DFT results

1. GaAlS3 (space group #9): WC (remark: doubtful: it includes the strain energy of another functional's geometry) energy of formation -0.87 eV/atom
2. MgCd2Zn4O7 (space group #8), -1% biaxial strain in the (001) plane: GGA-PBEsol energy relative to the unstrained cell 1.593 meV/atom, mean in-plane stress, positive in tension -2.497 GPa
3. AlBN2 (space group #115), +2.25% shear strain between [100] and [001]: HSE calculated smallest direct gap 4.440 eV
4. ZnMoO4 (space group P21/c): HSE energy of formation -1.85 eV/atom; vs experiment: ZnMoO4 (P-1): formation enthalpy = -1139.7 kJ/mol
5. TiPd2 (space group #139), -2% uniaxial strain along [001]: HSE (remark: without LO-TO splitting) top optical phonon 221 cm-1
6. Mg2LuNbO6 (space group #146): GGA-PBEsol shear modulus (Hill average) 78.30 GPa, Young's modulus (Hill average) 200.3 GPa, elastic constant C11 274.1 GPa, elastic constant C12 118.3 GPa, elastic constant C13 88.40 GPa
7. RbHS (space group P21/m), +0.75% biaxial strain in the (010) plane: r2SCAN+D3(BJ)-ATM static permittivity 5.7
8. MgCd2Zn2Se5 (space group #119), on the lattice of MgHg2Zn2Se5: GGA-PBEsol calculated smallest direct gap 0.955 eV
9. LaIrAs2 (space group #166): r²SCAN energy of formation -1.05 eV/atom
10. PbMgZn2Se2Te2 (space group Cm): v2-sregTM hole mass (harmonic mean over directions) 0.678 m_e
11. MgAg2Sn (space group P4/mmm): GGA-PBEsol volume 18.9 Å³/atom
12. Ba3STe2 (space group #164): ωB97X calculated smallest direct gap 7.119 eV
13. CaAgI5Br (space group #1), on the lattice of SrAgI5Br: GGA-PBEsol mean distance to the nearest neighbour 2.784 Å, mean distance from the Ca site to its 8 nearest neighbours 3.405 Å
14. Sc2GeSb2Te7 (space group P-3m1), -1% biaxial strain in the (0001) plane: r2SCAN+rVV10 strain normal to the (0001) plane 0.754 %
15. CdZn2S2Se (space group #119), at 3 GPa: GGA-PBEsol (remark: without LO-TO splitting) top optical phonon 323 cm-1
16. Ga3Al5As4P4 (space group #160): HSE calculated smallest direct gap 2.049 eV
17. CsAcS2 (space group #194): r²SCAN mean electron mass 0.58 m_e
18. ZnGeAs2 (space group R3m): GGA-PBEsol (remark: without LO-TO splitting) top optical phonon 281 cm-1; vs experiment: ZnGeAs2 (I-42d): highest zone-centre phonon = 276 cm⁻¹ (room-temperature micro-Raman)
19. MgSiN2 (space group #156): HSEsol calculated band gap 2.92 eV; vs experiment: MgSiN2 (wurtzite-type superstructure, orthorhombic, Pna21): band gap = 5.6 eV (powder, X-ray absorption and emission spectroscopy)
20. MgCdZn2Te2S2 (space group P2): r²SCAN hole mass (harmonic mean over directions) 0.349 m_e, highest zone-centre vibration of the computed cell 316.1 cm⁻¹, energy of mixing from MgCdZn2S4 and MgCdZn2Te4 in the P-42m structure 53.43 meV/atom
21. YAlGe (space group #189): sX-LDA calculated band gap 0.00 eV
22. GeSi2 (space group I-4m2), -2% biaxial strain in the (001) plane: GGA-PBEsol energy relative to the unstrained cell 8.650 meV/atom, mean in-plane stress, positive in tension -3.361 GPa
23. WTi3SSe7 (space group #156): HSE06+D3(BJ) calculated band gap 0.00 eV
24. ScPdGa (space group #187): LDA (VWN) calculated band gap 0.00 eV
25. RbMgTlF4 (space group I4mm), +2.4% biaxial strain in the (001) plane, other dimensions held: GGA-PBEsol calculated band gap 4.29 eV
26. In4AlAsSb4 (space group #160): HISS volume 31.9 Å³/atom
27. HfV3S3Se5 (space group #6), on the lattice of HfPt3S3Se5: rVV10 calculated band gap 0.00 eV
28. Sr2SiS4 (space group #40): HSE (remark: without LO-TO splitting) top optical phonon 542 cm-1
29. NaTaN2 (space group #166): SevenNet-0 (machine-learned potential) volume 12.2 Å³/atom
30. BaSnS3 (space group #167): vdW-DF-C09 (remark: doubtful: the gap is so narrow that the bands may be inverted) mean electron mass 0.57 m_e
31. CSe2 (space group #64), at 6 GPa: HISS calculated smallest direct gap 1.951 eV
32. ordered InP0.4Sb0.6 (space group #119): MACE-MPA-0 (machine-learned potential) lowest optical phonon at the zone centre (negative if imaginary) 36.43 cm⁻¹